Calculated properties

trigonal MgZnO2 (space group #156) was studied in GW (G0W0 from PBE), where its calculated E_g equals 3.4 eV. As measured, Mg0.5Zn0.5O (alloy) has a band gap of 4.5 eV (film, metastable solid solution). rhombohedral Pb2SSe (space group #166) (+4.5% shear strain between [1-100] and [0001]) was studied in DFT (PBEsol), where its calculated E_g equals 0.2 eV. As measured, unstrained PbS0.5Se0.5 (alloy, Fm-3m) has a band gap of 0.33 eV (300 K). Within HSE06@PBE, monoclinic SnGe2SiO8 (space group #5) (+3% biaxial strain in the (100) plane) is found to have a calculated E_g of 4.8 eV. trigonal In4Te2SeS (space group #156) (-3% biaxial strain in the (0001) plane) was studied in PBE+D3(BJ), where its calculated E_g equals 0.2 eV.